{"formula": "wurtzite InAs", "xc": "r2SCAN+rVV10", "remark": "doubtful: it includes the strain energy of another functional's geometry", "heat of formation [eV/atom]": -0.35, "experiment": "InAs (F-43m): formation enthalpy -58.6 kJ/mol (298 K)"}
{"formula": "ordered Cd0.5Zn0.5O", "case": "(11-20) thin film, about 8 Å thick (on the ordered crystal's own axes), with Sn for the outermost Cd", "xc": "PBE", "conduction band minimum below the vacuum level [eV]": 3.97}
{"formula": "cubic YTh3N4", "sg": "Pm-3m, cubic", "xc": "r2SCAN", "cell volume per atom [Å³/atom]": 16.7}
{"formula": "orthorhombic Ta2O5", "sg": "Pmmn, orthorhombic", "case": "(010)-oriented surface, 13.0 Å film", "xc": "HSE06@PBE", "calculated band-gap energy [eV]": 2.79, "experiment": "bulk Ta2O5 (phase not stated): band gap 4.0 eV"}
{"formula": "MgO", "sg": "P42/mnm", "case": "(100) surface, 11.1 Å film", "xc": "AM05", "remark": "doubtful: it includes the strain energy of another functional's geometry", "surface energy γ [J/m²]": 1.05, "experiment": "MgO (phase not stated): surface energy 1.2 J/m² ((100) face, 77 K)"}
{"formula": "tetragonal LiInO2", "case": "(100)-oriented surface, 8.7 Å film", "xc": "PBEsol", "surface energy γ [J/m²]": 0.80}
{"formula": "BN", "sg": "P-6m2", "case": "sheet, 2 layers", "xc": "PBE", "remark": "doubtful", "conduction-band effective mass [m_0]": 0.86}
{"formula": "monoclinic Bi2Sb2STe5", "sg": "Cm, monoclinic", "xc": "rVV10", "calculated widest DOS gap near the Fermi level EF [eV]": 0.242, "calculated HOMO-LUMO gap [eV]": 0.242}
{"formula": "Zr3Ta2C5", "sg": "R-3m", "case": "(100) surface, 5.6 Å film", "xc": "PET-OMAD-S (machine-learned potential)", "surface energy γ [J/m²]": 4.24}
{"formula": "hexagonal TaNbCN", "sg": "P63mc, hexagonal", "case": "under -0.8% of biaxial strain in the (0001) plane", "xc": "SCAN", "remark": "doubtful: the average over energy may be far from the value at the Fermi level itself, and can even change the other way", "D(E) averaged from about 0.4 eV below to about 0.4 eV above EF [states/eV per atom]": 0.281}
{"formula": "monoclinic Ga5AlN6", "sg": "Cm, monoclinic", "case": "neutral Ga vacancy (site 4 of 5), 36-atom cell", "xc": "r2SCAN", "total magnetization of the cell [μB]": 3, "highest spin magnetic moment among all atomic sites [μB]": 0.256}
{"formula": "ScBSe3", "sg": "I-4m2", "case": "(100) surface, 7.2 Å film", "xc": "LDA", "electron work function [eV]": 5.79}
{"formula": "TiSnF8", "sg": "Cmmm", "case": "sheet, 2 layers", "xc": "PBE+D3(BJ)", "average nearest-neighbor distance [angstrom]": 1.890, "geometric thickness (center to center of the outermost atoms) [angstrom]": 7.907, "average interlayer distance d [angstrom]": 4.127}
{"formula": "Cu2FeSnSe4", "sg": "I-42m", "case": "neutral C interstitial, 32-atom cell, from the pure elements", "xc": "r2SCAN", "formation energy [eV]": 3.63}
{"formula": "α-NaHg", "xc": "PBEsol", "D(E) averaged from about 0.2 eV below to about 0.2 eV above EF [states/eV per atom]": 0.391}
{"formula": "hexagonal NiFe", "sg": "P-6m2, hexagonal", "case": "(11-20)-oriented surface, 4.9 Å film", "xc": "RPBE", "electron work function [eV]": 3.75}
{"formula": "trigonal Cd5ZnTe6", "sg": "P3m1, trigonal", "case": "Sb atom occupying a Cd lattice site (site 4 of 5), 20% Sb", "xc": "vdW-DF-cx", "calculated HOMO-LUMO gap [eV]": 0.000}
{"formula": "Si3C2Ge", "sg": "I-4m2", "case": "(100) surface, 6.5 Å film", "xc": "PBEsol", "average nearest-neighbor distance [angstrom]": 1.945, "height difference between the highest and lowest nuclei in the film [angstrom]": 5.687, "minimum distance between any two atoms [angstrom]": 1.822}
{"formula": "trigonal Al2GaNP2", "sg": "P3m1, trigonal", "case": "(11-20)-oriented surface, 3.6 Å film", "xc": "PBE", "IP [eV]": 5.51}
{"formula": "orthorhombic Ba2Fe4P3Br3", "sg": "Amm2, orthorhombic", "xc": "LDA", "D(E) averaged from about 0.4 eV below to about 0.4 eV above EF [states/eV per atom]": 0.728, "spin polarization P close to the Fermi level [%]": -28.78, "highest spin magnetic moment among all atomic sites [μB]": 2.188}
{"formula": "In3Ga3SeS2Te3", "case": "two-dimensional crystal", "xc": "PBEsol", "mean 2D Young's modulus [N/m]": 50.83}
{"formula": "Y2ScInN4", "sg": "C2/m", "xc": "PBEsol", "average distance between In and its 6 nearest neighbours [angstrom]": 2.390}
{"formula": "tetragonal TaTiC2", "sg": "P4/mmm, tetragonal", "case": "(110)-oriented surface, 6.6 Å film", "xc": "PBEsol", "surface energy γ [J/m²]": 1.77}
{"formula": "trigonal ordered K0.5Na2.5Sb", "sg": "P3m1, trigonal", "xc": "LDA", "direction-averaged hole mass mh (harmonic mean) [m_0]": 0.604, "formation energy referenced to the P63/mmc phases of Na3Sb and K3Sb [meV/atom]": 2.763}
{"formula": "rhombohedral CoPd", "sg": "R-3m, rhombohedral", "case": "(11-20)-oriented surface, 9.4 Å film", "xc": "optB86b-vdW", "D(E) averaged from about 0.2 eV below to about 0.2 eV above EF [states/eV per atom]": 1.293, "spin polarization P close to the Fermi level [%]": -77.16, "highest spin magnetic moment among all atomic sites [μB]": 2.005}
{"formula": "tetragonal LaNi2Ge2", "sg": "I4/mmm, tetragonal", "xc": "AM05", "D(E) averaged from about 0.2 eV below to about 0.2 eV above EF [states/eV per atom]": 0.799}
{"formula": "monoclinic Ba2LaSbO6", "sg": "C2/m, monoclinic", "case": "(010)-oriented surface, 6.1 Å film", "xc": "rev-vdW-DF2", "IP [eV]": 4.73}
{"formula": "rhombohedral InGa2AlO6", "sg": "R3, rhombohedral", "xc": "PBE", "lattice parameter a [angstrom]": 5.134, "lattice constant c [angstrom]": 13.62}
{"formula": "karrooite (MgTi2O5)", "sg": "Cmcm, orthorhombic", "case": "(001)-oriented surface, 5.1 Å film", "xc": "PBE", "IP [eV]": 6.01}
{"formula": "trigonal AlGa7As4Sb4", "sg": "P3m1, trigonal", "xc": "PBEsol", "cell volume per atom [Å³/atom]": 25.7}
{"formula": "orthorhombic TaTiZnSi", "sg": "Fmmm, orthorhombic", "xc": "PBEsol", "D(E) averaged from about 0.4 eV below to about 0.4 eV above EF [states/eV per atom]": 0.559}
{"formula": "triclinic MnS2", "sg": "P-1, triclinic", "xc": "PBE", "calculated band-gap energy [eV]": 0.22, "experiment": "MnS2 (Pa-3): band gap 2.0 eV (approximate value quoted from Zhou et al.)"}